Computed values

In3ScAl2N6 in P31m, substitutional Mg on the In site (MgIn), 1 in 9; DFT-PBE; energy of substitution -0.30 eV
Cd3ZnS4 in P-43m, neutral vacant Cd site (VCd), 32-atom cell; DFT (r2SCAN) (remark: doubtful: the moment doesn't fit the electron count, so bands are partly filled on this k-mesh); theoretical maximum gap around the Fermi energy 1.764 eV; theoretical ε(lowest unoccupied) − ε(highest occupied) 0.000 eV
BaCaTi2O6 in Amm2, substitutional N on the O site (NO) (3-fold site), 1 in 18; SevenNet-l3i5 (machine-learned potential); energy of substitution 4.90 eV
beta-Hg; DFT (LDA); mean density of states in a window of roughly ±0.2 eV centred on EF 0.239 states/eV per atom; avg. Fermi velocity vF 11.56 10⁵ m/s
Ag; r2SCAN+rVV10; mean density of states in a window of roughly ±0.4 eV centred on EF 0.279 states/eV per atom
rocksalt HfC, (110) facet, 8.1 Å film; DFT-PBE; work function 3.70 eV; vs observed: HfC (Fm-3m): work function 4.63 eV
15R-ZnS in R3m, (11-20) surface, 7.7 Å film; DFT-PBE; average distance from each atom to its closest neighbor 2.291 Å; extent of the slab's atomic coordinates along the surface normal 6.109 Å; shortest interatomic distance 2.265 Å
VNbO4 in Cmmm; DFT-PBEsol; volume 10.8 A^3/atom
SbAs in R3m, (11-20) surface, 8.1 Å film; DFT (LDA); surface energy σ 0.55 J/m²
L12 Au3Cu, (111) facet, 4.6 Å film; PET-OMat-S (machine-learned potential); surface energy σ 0.76 J/m²
zinc-blende CdTe in F-43m, (110) surface, 14.0 Å film; DFT (LDA); ionization potential (IP) 5.35 eV; vs observed: ionisation energy 5.78 eV ((110) face, photothreshold)
Co2GeSi in P21, (100) surface, 4.5 Å film; PW91 (remark: doubtful: it includes the strain energy of another functional's geometry); surface energy σ 1.46 J/m²